DFT results

## Cd$_5$AuMg$_2$Li$_2$ [R$\bar{3}$m]
r²SCAN results
formation energy per atom: -0.26 eV atom⁻¹

## In$_2$SrP$_2$ [R$\bar{3}$m]
r²SCAN results
formation energy per atom: -0.78 eV atom⁻¹

## ordered CsSb$_{0.25}$P$_{0.75}$ [Pmmm]
r²SCAN+rVV10 results
formation energy per atom: -0.50 eV atom⁻¹

## PbIF [P4/nmm]
HSE results
formation energy per atom: -1.55 eV atom⁻¹

## Au$_3$RbTe$_2$ [P$\bar{3}$m1]
r²SCAN+rVV10 results
formation energy per atom: -0.34 eV atom⁻¹

## AcBr$_2$Cl [Cmcm]
r²SCAN+rVV10 results
formation energy per atom: -2.53 eV atom⁻¹

## AuCa$_2$Ge [Fm$\bar{3}$m]
r²SCAN results
formation energy per atom: -0.73 eV atom⁻¹

## CsH [I4$_1$md]
r²SCAN results
formation energy per atom: -0.23 eV atom⁻¹
measured: CsH (Fm-3m): formation enthalpy -54.2 kJ/mol (at 298 K, from a table of recommended values)